Formula, Space group, System, Functional, Remark, Result, measured
BeWN₂, No. 160, -, DFT-r2SCAN, -, electron effective mass 0.91 mₑ, -
MgZrGa₂, No. 123, -, DFT-r2SCAN, -, cell volume per atom 18.1 Å³/atom, -
In₆MoO₁₂, No. 148, -, DFT-r2SCAN, -, static dielectric constant ε_0 72.4, -
indium phosphide, -, -, DFT-r2SCAN, -, enthalpy of formation -0.38 eV atom⁻¹, formation enthalpy = -22 kcal/mol
KCuTiTe₃, No. 63, "wavelength: 633, thickness: 10", r2SCAN+rVV10, "only rough, in a semimetal", second-highest principal plasma energy divided by the highest 0.75, -
thortveitite-type Mg2As2O7, C2/m, -, DFT-HSE06, -, calculated band-gap energy 5.52 eV, -
LuFe₂Si₂, No. 139, -, DFT-PBEsol, -, enthalpy of formation -0.72 eV atom⁻¹, -
GeNCl, No. 29, -, DFT-r2SCAN, -, largest principal effective mass of holes 12.61 mₑ; vertical energy spacing from the valence band edge to the next band below 0.22 eV; minimum energy separation to the next conduction band for states near the CBM 1.41 eV; minimum splitting between the top two valence bands near the VBM 0.02 eV; average in-plane electron effective mass (r2SCAN) 0.38 mₑ, -
HfSeI₂, No. 12, -, DFT-PBE, or more, heaviest principal electron mass 50 mₑ; largest principal effective mass of holes 50 mₑ, -
niobium monoboride, No. 225, -, DFT-r2SCAN, -, cell volume per atom 12.2 Å³/atom, NbB (Cmcm): volume = 11.39 Å³/atom (diffraction)
MgZr₃Fe₈, No. 115, -, DFT-r2SCAN, -, Fermi velocity (RMS average) 3.31 10⁵ m/s; difference in squared plasma frequency (majority spin minus minority spin) 4.1 eV², -
Ba₂AlSbO₆, No. 225, -, "a calculation of effective masses (r2SCAN on HSE06's structure, without spin-orbit coupling)", -, "mean hole effective mass m_h* 1.80 mₑ; conduction-band density of states effective mass 0.29 mₑ; lightest principal electron mass 0.29 mₑ; heaviest principal electron mass 0.29 mₑ; energy separation to the next conduction band at the CBM 3.35 eV; m*_DOS,h 6.19 mₑ", -
BaY₂S₂F₄, No. 107, -, optB86b-vdW, -, magnetic moment 0.00 μB/atom, -
Ba₇Mg₂₆P₇, No. 123, -, DFT-r2SCAN, the magnetic order is undecided, magnetic moment 0.07 μB/atom, -
Hf2SiAsTe2, P-4m2, -, r2SCAN+rVV10, -, enthalpy of formation -0.85 eV atom⁻¹, -
sodium orthoniobate, No. 5, -, DFT-r2SCAN, -, magnetic moment 0.00 μB/atom, -
CaCdGe₂N₄, No. 82, -, DFT-r2SCAN, -, electron effective mass 0.21 mₑ, -
KScS2, R-3m, -, r2SCAN+rVV10, -, frequency of the lowest-lying optic mode at the zone centre 123 cm-1; maximum zone-center phonon frequency with LO-TO splitting 380 cm-1, -
ScAlN2, P3m1, wavelength: 1064, "at 1064 nm, r2SCAN carried to HSE06's gap by Miller's rule", -, "max. d_eff (phase-matched, λ = 1064 nm) 7.26 pm/V; NLO FOM d²/n³ (phase-matched, 1064 nm) 3.85 pm²/V²; powder d_eff (λ = 1064 nm) 7.32 pm/V; largest second-harmonic d coefficient for all-parallel polarisations at a fundamental wavelength of 1064 nm 9.58 pm/V", -
MgTi5Sb2O16, Cmmm, -, r2SCAN with independent particles and HSE06's gap, -, ε_∞ (IPA) 4.97; Abbe coefficient 19.7; polarization-dependent absorption edge shift 0.05 eV; theoretical maximum solar cell efficiency for a film 500 nm thick 0.1 %; linear absorption coefficient at a wavelength of 589 nm 0.00 per μm, -
La₄Ac₂TlIn, No. 123, -, r2SCAN+rVV10, the magnetic order is undecided, magnetic moment 0.23 μB/atom, -
GaGe2Te, R3m, -, r2SCAN+D4, -, calculated band-gap energy 0.54 eV, -
LiCoAs, No. 129, -, "a learned potential, harmonic, on a structure that the potential relaxed and DFT didn't", -, "frequency of the softest zone-centre optic mode with a machine-learning interatomic potential (negative when imaginary) 138 cm-1; highest Γ-point phonon frequency without LO-TO splitting (machine-learning potential) 363 cm-1; lowest phonon frequency at cell-doubling wavevectors from a machine-learning potential (negative if imaginary) 42 cm-1; largest imaginary phonon frequency from a machine-learning potential (given as negative, 0 if none) 0 cm-1; maximum phonon frequency (machine-learning potential) 376 cm-1; average vibrational frequency calculated with a machine-learned force field 234 cm-1", -
Hg(CN)2, I-42d, -, r2SCAN+rVV10, -, enthalpy of formation 0.57 eV atom⁻¹, "formation enthalpy = 62.5 kcal/mol, or 0.542 eV/atom (298 K)"
BeB2C2, Pmmn, -, DFT-r2SCAN, -, cell volume per atom 7.8 Å³/atom, -
GaHf₂GeTe₂, No. 115, -, "phonons alone in PBEsol, at 300 K", -, electron mean free path at 300 K 15.3 nm, -
Rb₂W₄O₁₃, No. 168, -, DFT-r2SCAN, -, static dielectric constant ε_0 28.1, -
AcNi2Bi2, P4/nmm, -, DFT-r2SCAN, -, mass per unit volume 11.02 g cm⁻³; E_hull (compound itself excluded from the hull) 103 meV/atom; crystal binding energy relative to isolated atoms 3.89 eV atom⁻¹; density of states at the Fermi energy 0.44 per eV per atom, -
Ti₂Pd₂Al, No. 139, -, PBEsol with the coupling to phonons, -, Sommerfeld constant γ 10.20 mJ/(mol K²), -
Sc₃IF₈, No. 123, -, DFT-r2SCAN, -, magnetic moment 0.00 μB/atom, -
NaLaGe₂N₄, No. 82, "temperature: 300, grain: 20", "Boltzmann equation in PET-MAD, on a structure that the potential relaxed and DFT didn't", -, "direction-averaged lattice thermal conductivity at 300 K from the phonon BTE with a machine-learning interatomic potential 7.17 W/(m K); highest principal lattice thermal conductivity at 300 K from the Peierls–Boltzmann equation with a machine-learned force field 7.97 W/(m K); smallest principal value of the MLIP-based BTE lattice thermal conductivity tensor at 300 K 5.59 W/(m K); MLIP-based Boltzmann-transport lattice thermal conductivity anisotropy (highest/lowest direction) at 300 K 1.42; average isotopically pure lattice thermal conductivity at 300 K (BTE, machine-learning potential) 7.22 W/(m K); mean relative phonon linewidth at 300 K (BTE, machine-learning potential) 1.7 %", -
MnRhBe2, Fm-3m, -, DFT-r2SCAN, -, mass per unit volume 6.92 g cm⁻³; E_hull (compound itself excluded from the hull) 4 meV/atom; crystal binding energy relative to isolated atoms 4.56 eV atom⁻¹; density of states at the Fermi energy 0.25 per eV per atom, -